Calculated properties

Q: What does DFT-r2SCAN give for RhCaO6Br (space group P312, trigonal) (in the unit cell of CaRhO6I)?
A: The theoretical smallest direct gap is 0.894 eV.

Q: What does DD-PBE0 give for zinc blende gallium(III) nitride (space group F-43m, cubic) (ε_[111] = -1.5%, uniaxial)?
A: The theoretical smallest direct gap is 3.010 eV.
Experiment gives unstrained GaN (zincblende, F-43m) a band gap of 3.23 eV (direct, modulated photoreflectance).

Task: estimate the GLLB-SC result for YBaTe2F (space group P4/mmm, tetragonal).
Answer: theoretical smallest direct gap 2.079 eV

Task: estimate the HSE06+D3(BJ) result for bismuthinite (Bi2S3) (space group Pnma).
Answer: theoretical smallest direct gap 2.063 eV
Measurements on Bi2S3 (Pnma) find a smallest direct gap of 1.7 eV (electrodeposited film).

Q: What does TASK give for the cesium beryllium phosphide CsBe4P3 (space group P4/mmm, tetragonal) (pressurized to 16 GPa)?
A: The theoretical smallest direct gap is 1.163 eV.

Task: estimate the HSE06+D3(BJ) result for AsSI (space group C2/m) (on the lattice of SbSI).
Answer: theoretical smallest direct gap 1.937 eV

Task: estimate the mTASK result for germanium(IV) sulfide (space group P42/nmc, tetragonal).
Answer: theoretical smallest direct gap 2.791 eV

Q: What does DFT-PBEsol give for zinc blende aluminium nitride (ε_[111] = -1.5%, uniaxial)?
A: The theoretical smallest direct gap is 4.008 eV.
When AlN (F-43m) is measured, the smallest direct gap is 5.93 eV (film, spectroscopic ellipsometry).

Task: estimate the LAK result for PtN2 (space group Pa-3).
Answer: theoretical smallest direct gap 1.735 eV

Task: estimate the B3PW91 result for Sr2HgO2Cl2 (space group C2/m) (-1% biaxial strain in the (001) plane).
Answer: theoretical smallest direct gap 5.694 eV

Task: estimate the DFT-r2SCAN result for Ag2Cs3Cl2Br3 (space group I4/mmm, tetragonal) (ε_[110] = +1%, uniaxial).
Answer: theoretical smallest direct gap 3.046 eV

Task: estimate the MN12-SX result for GaBP2 (space group P-4m2, tetragonal) (ε_[001] = -0.5%, uniaxial).
Answer: theoretical smallest direct gap 1.459 eV

Task: estimate the DD-r2SCANH result for CdAgKSeS (space group P-1, triclinic).
Answer: theoretical smallest direct gap 3.847 eV

Q: What does DFT-HSE06 give for 2H-copper(I) gallium oxide (space group P63/mmc, hexagonal)?
A: The theoretical smallest direct gap is 3.826 eV.
When CuGaO2 (Pna21) is measured, the optical gap is 1.47 eV (at an unstated temperature, by diffuse reflectance, on a powder).

Task: estimate the DFT (LDA) result for the scandium thallium indium chloride ScTl2InCl6 (space group R3, rhombohedral) (+3% [1-100] uniaxial strain, lateral dimensions fixed).
Answer: theoretical smallest direct gap 2.732 eV

Q: What does DFT-HSE06 give for KBSiS4 (space group I-4, tetragonal)?
A: The theoretical smallest direct gap is 4.705 eV.

Q: What does DFT-HSE06 give for Ca2V2O7 (space group P-1) (+1% biaxial strain in the (001) plane)?
A: The theoretical smallest direct gap is 4.545 eV.
As measured, unstrained Ca2V2O7 (P-1) has a band gap of 2.67 eV (powder, UV-visible absorption edge).

Q: What does r2SCAN+rVV10 give for AlSBr (space group P3m1, trigonal)?
A: The theoretical smallest direct gap is 4.292 eV.

Task: estimate the HISS+SOC result for HfNa2SO6 (space group R-3, rhombohedral).
Answer: theoretical smallest direct gap 6.394 eV, Voigt–Reuss–Hill shear modulus 107.1 GPa, E_Hill 271.8 GPa, elastic stiffness coefficient c11 352.3 GPa, elastic stiffness coefficient c12 125.5 GPa and elastic stiffness coefficient c13 117.0 GPa

Task: estimate the PBE0-1/3 result for Tl2K2Rb3CsTe4 (space group Pm, monoclinic).
Answer: theoretical smallest direct gap 3.381 eV, Voigt–Reuss–Hill shear modulus 3.53 GPa, E_Hill 9.56 GPa, ν (Hill average) 0.352, speed of sound (longitudinal, polycrystalline) 1.960 km s⁻¹ and polycrystalline shear wave velocity 0.938 km s⁻¹

Task: estimate the LC-ωPBE result for TiGe3C4 (space group P3m1, trigonal) (in the unit cell of TiSi3C4).
Answer: theoretical smallest direct gap 6.908 eV

Task: estimate the DFT-r2SCAN result for barium metaniobate (space group C2/m, monoclinic).
Answer: theoretical smallest direct gap 4.042 eV
Measurements on BaNb2O6 (C2221) find a band gap of 3.84 eV (powder, diffuse reflectance).

Task: estimate the DFT-HSE06 result for gallium orthoarsenate (space group I41/amd, tetragonal).
Answer: theoretical smallest direct gap 3.733 eV

Task: estimate the DFT-HSE06 result for SnSb2S2Te2 (space group R3m, rhombohedral).
Answer: theoretical smallest direct gap 0.190 eV

Task: estimate the PBE0 result for alpha-vanadia.
Answer: theoretical smallest direct gap 4.490 eV
In the lab, it shows a smallest direct gap of 2.3 eV (powder, diffuse reflectance).

Task: estimate the DFT-HSE06 result for HfSn2GeO8 (space group Imm2).
Answer: theoretical smallest direct gap 3.554 eV

Task: estimate the DSH result for barium indium oxide (space group I-42m, tetragonal).
Answer: theoretical smallest direct gap 4.531 eV
When Ba2In2O5 (Ima2) is measured, the optical gap is 2.94 eV (at an unstated temperature, by diffuse reflectance spectroscopy, on a polycrystal).

Q: What does evGW0@r2SCAN give for distrontium titanate (space group Pbam, orthorhombic) (in the unit cell of Sr2HfO4)?
A: The theoretical smallest direct gap is 4.937 eV.

Q: What does DFT-PBEsol give for Sr2OIBr (space group Ima2, orthorhombic) ((100)-plane biaxial strain: +1.5%, cell clamped out of plane)?
A: The theoretical smallest direct gap is 3.342 eV.

Task: estimate the DFT-PBEsol result for ScAlCO (space group P63mc).
Answer: theoretical smallest direct gap 2.326 eV

Task: estimate the DSH result for Al4PAs2Sb (space group P-42m).
Answer: theoretical smallest direct gap 1.278 eV

Task: estimate the DFT (LDA) result for Cd2SiS4 (space group I-42m) (+3% uniaxial strain along [100], other dimensions held).
Answer: theoretical smallest direct gap 2.341 eV